Calculated properties

Crystal; Symmetry; System; Functional; Remark; Result; measured
KGa2F7; Cmmm; -; DFT-r2SCAN; without LO-TO splitting; highest phonon wavenumber at q = 0 (without LO–TO splitting) 577 cm-1; -
Ac1 K2 La1 O4; P2/m, no. 10; -; DFT-r2SCAN; -; "lowest optical-branch frequency at the BZ center (negative for an imaginary mode) 59.67 cm-1; ε∞ (isotropic average) 3.420; polarization-averaged long-wavelength refractive index 1.849"; -
Ga4 Mg1 O7; C2/c, no. 15; -; PBEsol+D3(BJ); doubtful: it includes the strain energy of another functional's geometry; formation enthalpy -2.12 eV atom⁻¹; -
Au3 Na1 S4 Ti1; P-43m, no. 215; -; PET-MAD-S 1.6 (machine-learned potential); -; incompressibility 55 GPa; -
As2 Mo1; Pa-3, no. 205; -; DFT (LDA); doubtful: it includes the strain energy of another functional's geometry; energy difference ΔE with respect to the C2/m phase 763.5 meV atom⁻¹; -
B1 Y1; P2_1/m, no. 11; -; r2SCAN+D3(BJ); -; cell volume per atom 18.2 Å3/atom; -
As4 Be1 Ge2 Zn1; I-42m, no. 121; -; DFT-HSE06; -; calculated band gap Eg 0.46 eV; -
Ni1 Rh2; Immm, no. 71; -; DFT-PBEsol; -; incompressibility 274 GPa; -
CeCuGe; P63/mmc; +1.6% biaxial strain in the (0001) plane; DFT-PBEsol; -; total magnetic moment per atom 0.30 Bohr magnetons per atom; unstrained CeCuGe (P63/mmc): saturation moment per atom 0.4 μB (powder, 4.2 K, magnetization to 35 T extrapolated to zero field)
Cd1 Ga1 In1 Se2 Te2; C2, no. 5; pressure: 3 GPa; DFT-PBEsol; doubtful; εs 12.7; -
Al4 Co5 Ge1; P4/mmm, no. 123; uniaxially strained by +1% along [001], zero transverse strain; DFT-r2SCAN; -; "DOS within ~0.2 eV of EF 0.334 states/eV per atom; spin polarisation near the Fermi level 30.51 %; largest local spin magnetic moment μ_spin 0.764 μB; ΔE vs. the undeformed cell 1.138 meV atom⁻¹; uniaxial normal stress (compression negative) 3.083 GPa"; -
YRhC2; Amm2; +2% uniaxial strain along [010], other dimensions held; OFR2; doubtful; mean magnitude of the group velocity on the Fermi surface 3.476 10⁵ m/s; -
CsVOCl4; C2; -; mBEEF; doubtful; effective mass of electrons 4.34 m₀; -
Ag2 O2 Pb1; C2/c, no. 15; biaxially strained by -1.2% in the (010) plane; DD-PBE0; -; calculated lowest direct bandgap 2.618 eV; -
Mo3 Ta1; Fm-3m, no. 225; -; WC; -; cell volume per atom 15.9 Å3/atom; -
FeAsS; P21/c; at 4.5 GPa; GLLB-SC; -; calculated lowest direct bandgap 1.426 eV; FeAsS (P21/c) at ambient pressure: band gap 0.78 eV
Al3 Ru5; P-6m2, no. 187; -; DFT-PBEsol; without LO-TO splitting; highest phonon wavenumber at q = 0 (without LO–TO splitting) 360 cm-1; -
Al1 Nb1 O6 Pb2; Pmm2, no. 25; -; SCAN+rVV10; -; harmonic mean of the directional hole effective masses 0.497 m₀; -
F6 In1 Na1 Si1; P312, no. 149; -; PET-MAD-S 1.6 (machine-learned potential); -; lowest optical-branch frequency at the BZ center (negative for an imaginary mode) 27.30 cm-1; -
Al2 As2 Ga2 Ge1 Se1; C2, no. 5; -; DFT-PBEsol; -; "longitudinal acoustic velocity (polycrystalline average) 5.024 km s⁻¹; isotropic aggregate VS 2.846 km s⁻¹; Debye temperature ΘD from the average sound velocity 330.4 K"; -
In2GaAsSb2; P-4m2; at 8 GPa; DFT-HSE06; -; cell volume per atom 27.3 Å3/atom; -
Pb2 S3 Sn1; Immm, no. 71; -; DFT (LDA); -; cell volume per atom 24.1 Å3/atom; -
Br1 H4 N1; Imm2, no. 44; -; r2SCAN+D3(BJ)-ATM; without LO-TO splitting; highest phonon wavenumber at q = 0 (without LO–TO splitting) 3449 cm-1; Br1 H4 N1 (phase II, disordered cubic (CsCl type), P-43m): highest zone-centre phonon 3135 cm⁻¹ (single crystal, 300 K, F2 N-H stretch (nu3), highest Raman-active fundamental, Raman scattering)
Li1 Pt1 Sn1 Y1; F-43m, no. 216; -; DFT-PBEsol; -; εs 25.3; -